First-principles data

When Li₂TaNbO₆ (R3, #146) is calculated with MACE-MPA-0 (machine-learned potential), the G_VRH is 33.79 GPa, the polycrystalline Young's modulus (Hill) is 88.40 GPa and the energy of mixing ΔE_mix (reference states: LiNbO₃ and LiTaO₃, both in space group R3̄) is -1.487 meV per atom.
When Sb substituting for Mo (next to 6 S) in MoSSe (P6̄m2, #187) (1 in 8) is calculated with r²SCAN+rVV10, the calculated widest band gap in the vicinity of the Fermi level is 0.360 eV and the calculated energy gap between occupied and unoccupied states is 0.000 eV. Experimentally, MoSSe (P3m1) has an optical gap of 1.68 eV (film, 1 layer, photoluminescence).
When the (100) facet of CdHgZnTe₃ (Imm2, #44) (4.5 Å film) is calculated with LDA, the valence band maximum below the vacuum level is 5.3 eV.
When Pb substituting for In in wurtzite InP (1 in 18) is calculated with LDA, the cell parameter a is 4.140 Å, the c-axis length is 6.775 Å, the avg. dopant–NN distance (4 neighbors) is 2.654 Å and the lattice volume change on a per-atom basis is 1.407 %.